Simulation summary

formula, space group, system, lab value, method, result
cubic LiMgPtAs, "F4̄3m, #216", -, -, PBEsol, volumetric mass density 8.268 g/cc; average nearest-neighbor distance 2.698 angstrom; a 6.232 angstrom; average nearest-neighbor distance at the 8-coordinate As site 2.698 angstrom
L21 InLaAg₂, -, -, a = 7.156 Å (diffraction), PBEsol, volumetric mass density 8.681 g/cc; average nearest-neighbor distance 3.078 angstrom; a 7.108 angstrom; average nearest-neighbor distance at the 6-coordinate In site 3.078 angstrom
orthorhombic Ir₂CuAgAl₄, "C222, #21", -, -, r2SCAN, volumetric mass density 9.895 g/cc; average nearest-neighbor distance 2.585 angstrom; a 5.151 angstrom; length of lattice vector b 8.198 angstrom; c lattice constant 5.276 angstrom; average nearest-neighbor distance at the 8-coordinate Ag site 2.602 angstrom
La6SbAs3Se2, C2, -, -, r2SCAN, volumetric mass density 6.123 g/cc; average nearest-neighbor distance 3.072 angstrom; a 7.631 angstrom; length of lattice vector b 13.22 angstrom; c lattice constant 7.624 angstrom; cell angle beta (conventional cell) 109.4 °
rhombohedral BeCd₂ZnTe₄, "R3m, #160", -, -, r2SCAN, volumetric mass density 5.539 g/cc; average nearest-neighbor distance 2.645 angstrom; a 4.388 angstrom; c lattice constant 43.67 angstrom; average nearest-neighbor distance at the 4-coordinate Be site 2.579 angstrom
orthorhombic RuNbCN, "Amm2, #38", -, -, r2SCAN, volumetric mass density 8.663 g/cc; average nearest-neighbor distance 2.102 angstrom; a 2.961 angstrom; length of lattice vector b 5.635 angstrom; c lattice constant 10.11 angstrom; average nearest-neighbor distance at the 6-coordinate Nb site 2.214 angstrom
tetragonal TaNb₂Sb₃, "I4₁md, #109", -, -, r2SCAN, volumetric mass density 9.548 g/cc; average nearest-neighbor distance 2.792 angstrom; a 3.724 angstrom; c lattice constant 36.72 angstrom; average nearest-neighbor distance at the 6-coordinate Sb site 2.804 angstrom
orthorhombic strontium tin oxide (SrSnO₃), "Cmcm, #63", -, "SrSnO3 (perovskite, Pnma): density 6.434 g/cm³ (from unit-cell volume)", HSE06, volumetric mass density 6.406 g/cc; average nearest-neighbor distance 2.162 angstrom; a 3.181 angstrom; length of lattice vector b 10.78 angstrom; c lattice constant 7.686 angstrom; average nearest-neighbor distance around Sr (CN = 8) 2.597 angstrom
cubic PdZn₂, "Fm3̄m, #225", -, -, r2SCAN, volumetric mass density 7.755 g/cc; average nearest-neighbor distance 2.545 angstrom; a 5.879 angstrom; average nearest-neighbor distance at the 4-coordinate Zn site 2.545 angstrom
Au5Pd, P4/mmm, -, -, r2SCAN, volumetric mass density 17.68 g/cc; average nearest-neighbor distance 2.857 angstrom; a 2.925 angstrom; c lattice constant 11.98 angstrom; average nearest-neighbor distance at the 12-coordinate Pd site 2.846 angstrom
triclinic NiO₂F₂, "P1̄, #2", -, -, r2SCAN+rVV10, volumetric mass density 3.972 g/cc; average nearest-neighbor distance 1.602 angstrom; a 4.713 angstrom; length of lattice vector b 4.884 angstrom; c lattice constant 5.289 angstrom; average nearest-neighbor distance at the 6-coordinate Ni site 1.871 angstrom
diamond (carbon), -, under biaxial strain of -3% in the (110) plane, "unstrained C (diamond (bort), Fd-3m): density 3.5 g/cm³", r2SCAN, volumetric mass density 3.741 g/cc; average nearest-neighbor distance 1.498 angstrom; d_min(C–first shell) 1.498 angstrom; longest C–X distance (X = first-shell neighbor) 1.529 angstrom; (110) out-of-plane strain 0.457 %
orthorhombic cesium metatantalate (CsTaO₃), "Cmmm, #65", -, -, HSE06, volumetric mass density 8.130 g/cc; average nearest-neighbor distance 2.180 angstrom; a 6.168 angstrom; length of lattice vector b 12.01 angstrom; c lattice constant 3.991 angstrom; average nearest-neighbor distance at the 12-coordinate Cs site 3.023 angstrom
monoclinic SrNa₂SiS₃Se, "Cm, #8", -, -, PBEsol, volumetric mass density 3.125 g/cc; average nearest-neighbor distance 2.413 angstrom; a 7.298 angstrom; length of lattice vector b 9.307 angstrom; c lattice constant 6.315 angstrom; cell angle beta (conventional cell) 123.4 °
monoclinic ordered GeBiTe₁.₅Se₁.₅, "Cm, #8", -, -, r2SCAN+D3(BJ), volumetric mass density 6.283 g/cc; average nearest-neighbor distance 2.557 angstrom; a 7.101 angstrom; length of lattice vector b 12.28 angstrom; c lattice constant 7.175 angstrom; cell angle beta (conventional cell) 91.40 °
Mg2HgO3, P-6m2, -, -, r2SCAN, volumetric mass density 6.071 g/cc; average nearest-neighbor distance 2.081 angstrom; a 3.683 angstrom; c lattice constant 13.84 angstrom; average nearest-neighbor distance at the 5-coordinate Hg site 2.258 angstrom